First-principles data

r²SCAN+rVV10 run on Lu2Bi2Hf3S12 (space group C2/m) finished: density = 6.04 g/cm³, energy above competing phases = 56 meV/atom, cohesive energy = 5.28 eV/atom
r2SCAN run on LiBC3 (space group Cmmm) finished: volume = 8.6 Å³ per atom
PBE run on C14 HfFe2 (space group P63/mmc) finished: density = 11.31 g/cm³, energy above competing phases = 16 meV/atom, cohesive energy = 5.74 eV/atom, states at Fermi level = 0.69 per eV per atom
r²SCAN+U run on Fe2O3 (space group Cmce) finished: density = 4.81 g/cm³, energy above competing phases = 87 meV/atom [measured: Fe2O3 (α, R-3c): density = 5.24 g/cm³ (mineral)]
r2SCAN run on Ir3AsS4 (space group Cc) finished: volume = 16.2 Å³ per atom
r²SCAN+rVV10 run on YZnInTe3 (space group Cmcm) finished: volume = 30.8 Å³ per atom
r2SCAN run on Cs2NiCl5 (space group P4/mmm) finished: density = 3.20 g/cm³, energy above competing phases = 9 meV/atom, cohesive energy = 3.15 eV/atom
r²SCAN+U run on LiVWCl6 (space group R3) finished: density = 3.91 g/cm³, energy above competing phases = 53 meV/atom
PBE run on Rb2HfTe3 (space group Cmc21) finished: formation energy = -0.99 eV per atom
r2SCAN run on Ba2ZrB4O10 (space group C2) finished: volume = 10.6 Å³ per atom
PBEsol run on RbPtBi (space group P213) finished: density = 8.25 g/cm³, states at Fermi level = 0.22 per eV per atom
r²SCAN+rVV10 run on CdCN2 (space group R-3m) finished: volume = 13.0 Å³ per atom [measured: volume = 13.10 Å³/atom (diffraction)]
r2SCAN run on Fe3RuSi4 (space group P4/mmm) finished: formation energy = -0.33 eV per atom
r2SCAN run on Th3B2C3 (space group P2/m) finished: density = 9.66 g/cm³, energy above competing phases = 2 meV/atom, cohesive energy = 7.17 eV/atom, states at Fermi level = 0.30 per eV per atom [measured: density = 9.94 g/cm³ (from unit cell)]
r2SCAN run on PaRh2Ga (space group P63/mmc) finished: density = 11.84 g/cm³, energy above competing phases = 28 meV/atom, cohesive energy = 5.89 eV/atom, states at Fermi level = 0.71 per eV per atom
r2SCAN run on K2ZrO3 (space group C2/m) finished: formation energy = -2.69 eV per atom